First-principles data

WGeO₄ [#198] was studied in r2SCAN+rVV10, where its calculated band gap equals 3.80 eV. Within DFT-PBE, matlockite-type bismuth oxyiodide is found to have a calculated band gap of 1.61 eV. Experiment gives it a band gap of 1.83 eV (tetragonal, powder, UV-vis diffuse reflectance). Within DFT-r2SCAN, CoNiSi4 [R-3m] (+1.5% uniaxial strain along [0001]) is found to have a calculated band gap of 0.00 eV. ScGaN2 [Fd-3m] was studied in DFT-HSE06, where its calculated band gap equals 2.55 eV. Within DFT-PBEsol, a sheet of VReS₄ (biaxial strain ε_∥ = -1%) is found to have a calculated band gap of 1.42 eV. Within DFT-HSE06, ScAl2N3 [Immm] is found to have a calculated band gap of 2.62 eV. Within PBE+D3, CuAlO2 [P63/mmc] (on the lattice of CuGaO2) is found to have a calculated band gap of 1.53 eV. TiGe₃O₆ [#123] was studied in DFT (LDA), where its calculated band gap equals 1.77 eV. Within HSEsol, Mg₂AsCl [#160] (uniaxial strain ε = +2.25% along [0001]) is found to have a calculated band gap of 0.54 eV. Within MS2, KLiH₂Te₂ [#6] (uniaxial strain ε = +1.6% along [001]) is found to have a calculated band gap of 2.80 eV. Within DFT-PBE, Ba₃Al₂Si₂ [#71] (under biaxial strain of -3% in the (100) plane) is found to have a calculated band gap of 0.00 eV. Within optB86b-vdW, Zn₂HfPbO₆ [#146] is found to have a calculated band gap of 1.45 eV.